DFT results

Formula & Space group & System & Method & Remark & Mean atomic volume [A^3/atom] & expt. \\
\hline
CuAu-I ordered InGaAs$_{2}$ & - & - & GGA-PBEsol & - & 25.4 & - \\
monoclinic Co$_{2}$PdPtNi$_{4}$ & P2/m & (2+2) SL & GGA-PBEsol & - & 11.7 & - \\
SrTiO3 & P4mm & - & rigid-ion Morse (force field) & doubtful & 12.1 & SrTiO3 (Pm-3m): volume = 11.91 Å³/atom (diffraction) \\
orthorhombic TaNb$_{3}$As$_{2}$P$_{2}$ & Pmm2 & - & PET-OMAD-S (machine-learned potential) & - & 16.4 & - \\